Simulation summary

ordered ZrTe0.5Se0.5 in Imma by optB88-vdW => electronic density of states near the Fermi level (within about 0.4 eV) 0.631 states/eV per atom, energy relative to the composition-weighted average of ZrSe and ZrTe in their P4/nmm forms 19.82 meV/atom
CrSe2 (chromium diselenide) in Pa-3 by DFT-r2SCAN => electronic density of states near the Fermi level (within about 0.4 eV) 0.365 states/eV per atom, spin polarisation near the Fermi level 35.11 %, highest spin magnetic moment among all atomic sites 2.843 μB
CuInSe2 (copper indium selenide) in Pm, 0.5 GPa by DFT (LDA) => mean atomic volume 21 Å³/atom; vs expt.: CuInSe2 (I-42d) at ambient pressure: volume = 24.24 Å³/atom (diffraction)
AlRuMo6 in Pm-3 by DFT-PBEsol => lowest ω_opt(Γ) (< 0 if imaginary) 123.8 cm⁻¹
Cd2Hg2SSe2Te in C2 by N12 => highest zone-center phonon frequency of the computed cell 255.8 cm⁻¹, energy relative to the composition-weighted average of Cd4SSe2Te and Hg4SSe2Te in their I-42m forms 3.474 meV/atom
CNH6F in R3m by r2SCAN+D3(BJ) => mean atomic volume 8 Å³/atom
RuIrW2 in Cmmm by DFT-HSE06 (remark: doubtful: it includes the strain energy of another functional's geometry) => ΔE_f -0.1 eV/atom
Pt2FeMg in P4/mmm, ε_biax = -0.5% in the (001) plane by rVV10 => electronic density of states near the Fermi level (within about 0.2 eV) 0.519 states/eV per atom, ⟨v_F⟩ 5.076 10⁵ m/s, spin polarisation near the Fermi level -44.04 %, highest spin magnetic moment among all atomic sites 3.066 μB, strain energy 0.539 meV/atom, average in-plane stress (tensile positive) -1.052 GPa
AgYF4 in P4/mmm by DFT-HSE06 => ΔE_f -3.3 eV/atom
ordered CdS0.2Se0.6Te0.2 in I4mm by PET-OMAD-S (machine-learned potential) (remark: without LO-TO splitting) => ω_max(Γ) 236 cm⁻¹
Sn2GeSi in R3m by DFT-PBEsol => electronic density of states near the Fermi level (within about 0.2 eV) 0.115 states/eV per atom, Voigt–Reuss–Hill shear modulus 30.25 GPa, polycrystalline Young's modulus (Hill) 76.67 GPa, c11 97.30 GPa, c12 36.58 GPa, c13 29.06 GPa
KInH2F4 in I422 by HSE06+BSE => electron–hole binding energy of the lowest direct excitonic state 1.067 eV, E_opt (first bright exciton) 4.071 eV, RI at 589 nm (incl. excitons) 1.877
Ba2SeH2 in I4/mmm by WC => bulk modulus 38 GPa
SnPb3S3Se in R3m by DFT-PBEsol => Voigt–Reuss–Hill shear modulus 32.08 GPa, polycrystalline Young's modulus (Hill) 81.15 GPa, c11 98.75 GPa, c12 29.74 GPa, c13 44.55 GPa, c33 81.97 GPa
InBiS2 in P2/c, on the lattice of AlBiS2 by DFT-HSE06 => electronic density of states near the Fermi level (within about 0.2 eV) 0.086 states/eV per atom
ordered ScSe0.5S0.5 in R-3m by DFT-PBEsol => ΔE_f -1.9 eV/atom
HfSSe in P3m1, -2.4% biaxial strain in the (0001) plane, other dimensions held by PET-OMat-S+D3(BJ) (machine-learned potential) => lowest ω_opt(Γ) (< 0 if imaginary) 24.88 cm⁻¹
LaVO4 (lanthanum orthovanadate) in I4_1/a by MACE-MPA-0 (machine-learned potential) (remark: without LO-TO splitting) => ω_max(Γ) 800 cm⁻¹; vs expt.: LaVO4 (monazite, P21/c): highest zone-centre phonon = 881 cm⁻¹ (infrared)
SrCaSn2Te3S in Pm by DFT-PBEsol => mean atomic volume 31 Å³/atom
Ru3MnSc2Si4 in C222 by DFT-PBEsol (remark: doubtful: it relaxed to a cell whose proportions differ from the given one's by over 8%) => bulk modulus 166 GPa
CdZnSSe in P3m1, -1.6% biaxial strain in the (0001) plane by DFT-HSE06 => calculated lowest direct bandgap 2.164 eV, strain energy 4.345 meV/atom, average in-plane stress (tensile positive) -1.817 GPa; vs expt.: Cd0.5Zn0.5S0.5Se0.5 (wurtzite, P63mc): band gap = 2.45 eV (film, 300 K, optical transmission)
Pd3In in Pm-3m, +0.8% uniaxial strain along [110] by WC => electronic density of states near the Fermi level (within about 0.2 eV) 0.805 states/eV per atom, ⟨v_F⟩ 3.534 10⁵ m/s, strain energy 0.322 meV/atom, σ_uniaxial (tensile > 0) 0.828 GPa
TiSrP2O8 in P-3 by DFT-PBEsol => bulk modulus 45 GPa
ordered CaCuSb0.25As0.75 in I4mm, 10 GPa by DFT-r2SCAN => unit-cell parameter a 5.760 Å, c lattice constant 13.07 Å, density 5.828 g/cm3, average distance from each atom to its closest neighbor 2.638 Å, distance from calcium to the closest atom in its first coordination shell 2.826 Å, distance from Ca to its farthest first-shell neighbor 3.370 Å
CuKCl2 in I-42d, ε_biax = -1.5% in the (001) plane by DD-RSH-CAM => calculated band gap E_g 5.4 eV
Cs2TeO4 (caesium tellurate) in I-42m by DFT-PBEsol => Voigt–Reuss–Hill shear modulus 2.28 GPa, polycrystalline Young's modulus (Hill) 6.51 GPa, c11 21.71 GPa, c12 15.22 GPa, c13 12.68 GPa
AcCsSe2 in P6_3/mmc, ε_biax = +1.6% in the (11-20) plane by DFT-PBEsol => strain energy 3.384 meV/atom, average in-plane stress (tensile positive) 0.901 GPa
Li2CsSbBr6 in R-3 by SCAN0 => calculated lowest direct bandgap 4.556 eV
SnZn2La3 in P4/mmm by SevenNet-l3i5 (machine-learned potential) => c44 22.17 GPa, Hill-averaged Poisson ratio 0.360, polycrystalline P-wave velocity 3.134 km/s, polycrystalline shear wave velocity 1.464 km/s, elastic-constant Debye temperature T_D 161.1 K
InCuPd2 in P4/mmm, cell parameters taken from Ag2CuIn by DFT (LDA) => electronic density of states near the Fermi level (within about 0.2 eV) 0.337 states/eV per atom
TaRuO4 in I4_1md by SCAN => electronic density of states near the Fermi level (within about 0.4 eV) 0.208 states/eV per atom, spin polarisation near the Fermi level -43.16 %, highest spin magnetic moment among all atomic sites 0.775 μB
V3NbSc4Si4 in I-42m by DFT-r2SCAN => ΔE_f -0.7 eV/atom